Crystal & Symmetry & Case & Theory & Remark & Result & expt. \\
\hline
Cd1 Hg1 Se2 & Cm & - & GAM & - & volume 32.2 Å³/atom & - \\
Rb2CaZnF6 & Fm-3m & on the lattice of Rb2CaCdF6 & PBEsol0 & - & calculated band gap 8.15 eV & - \\
MnP-type tungsten monophosphide & Pnma & +1% [100] uniaxial strain & DFT-r2SCAN & - & phonon-limited resistivity at 300 K 39.9 μΩ cm & unstrained WP (orthorhombic MnP-type (B31), Pnma): resistivity = 40 μΩ cm (single crystal, 295 K, four-probe resistivity) \\
L12 Pt$_{3}$Ag & - & -1.6% [001] uniaxial strain & rVV10 & - & lowest optical phonon at the zone centre (negative if imaginary) 109.7 cm⁻¹ & - \\
Ge1 Pt2 Si1 Ti2 & P-4m2 & (001)-plane biaxial strain: -2.4% & DFT-r2SCAN & - & energy relative to the unstrained cell 13.66 meV/atom; mean in-plane stress, positive in tension -5.234 GPa & - \\
NaCuAl2O4 & R-3m & 2 + 2 superlattice & DFT-r2SCAN & - & energy of formation -2.45 eV/atom & - \\
Ag1 Al1 Ta2 & I4/mmm & - & DFT-PBEsol & - & resistivity times mean free path, ρλ (along c) 19.45 10⁻¹⁶ Ω m²; Poisson's ratio (Hill average) 0.380 & - \\
Cd1 Li2 Mg1 & Fm-3m & - & DFT (LDA) & - & energy of formation -0.21 eV/atom & - \\
Cs1 Mg2 Na1 Sb2 & P4mm & - & DFT-PBEsol & - & volume 33.5 Å³/atom & - \\
Ag1 In1 Mg2 Se4 & Cm & - & optB88-vdW & doubtful: it includes the strain energy of another functional's geometry & energy of formation -0.84 eV/atom & - \\
Be1 Mg2 Te6 Zn3 & P3m1 & - & r²SCAN+SOC & - & calculated smallest direct gap 1.765 eV & - \\
Ni2 Ti1 Zr1 & Amm2 & - & DFT-r2SCAN & - & density 7.051 g/cm³; mean distance to the nearest neighbour 2.577 Å; lattice constant a 3.989 Å; lattice constant b 3.106 Å; lattice constant c 9.751 Å; mean distance from the Ti site to its 7 nearest neighbours 2.612 Å & - \\
Nb3 W5 & P-4m2 & - & mBEEF & - & volume 16.5 Å³/atom & - \\
Ag1 Au1 Pt1 Y1 & I-4m2 & +1% [001] uniaxial strain & DFT-r2SCAN & without LO-TO splitting & top optical phonon 187 cm-1 & - \\
Li2TlAs & Fm-3m & - & DFT-r2SCAN & - & volume 18.8 Å³/atom & - \\
N2 O1 Sr3 Zn1 & P4/mmm & - & DFT-HSE06 & - & calculated band gap 1.80 eV & - \\
Al1 Hf1 Ir2 Y1 & I-4m2 & fixed YTiIr$_{2}$Al cell & r²SCAN+rVV10 & - & density of states within about 0.2 eV of the Fermi level 0.624 states/eV per atom & - \\
molybdenum (Mo) & - & +1.5% [001] uniaxial strain & PBEsol+DMFT & - & largest lasting moment of a d shell in the paramagnet 0.093 μB; largest instantaneous moment of a d shell 1.750 μB; mass enhancement of the quasiparticles 1.106 & - \\
wurtz-stannite ZnAg$_{2}$SiS$_{4}$ & - & - & DFT-r2SCAN & - & calculated smallest direct gap 1.851 eV & ZnAg2SiS4 (Pc): optical gap = 3.28 eV (at an unstated temperature, by diffuse reflectance spectroscopy) \\
PdO2 & P-3m1 & - & LDA+U & - & calculated smallest direct gap 1.301 eV & - \\
Cd4 S4 Te1 Zn1 & I-4m2 & - & DFT-r2SCAN & - & hole mass (harmonic mean over directions) 0.553 m_e & - \\
HgZn3STe3 & Amm2 & - & r²SCAN+rVV10 & - & hole mass (harmonic mean over directions) 0.171 m_e & - \\
Ge1 La2 Pd2 & Immm & - & DFT-PBEsol & - & density of states within about 0.2 eV of the Fermi level 0.385 states/eV per atom; shear modulus (Hill average) 29.99 GPa; Young's modulus (Hill average) 81.29 GPa; resistivity times mean free path, ρλ (mean over directions) 31.33 10⁻¹⁶ Ω m²; Poisson's ratio (Hill average) 0.355; longitudinal speed of sound in a polycrystal 3.954 km/s & - \\
chalcopyrite copper indium disulfide & I-42d & - & LAK & - & calculated smallest direct gap 0.665 eV & band gap = 1.53 eV (bulk) \\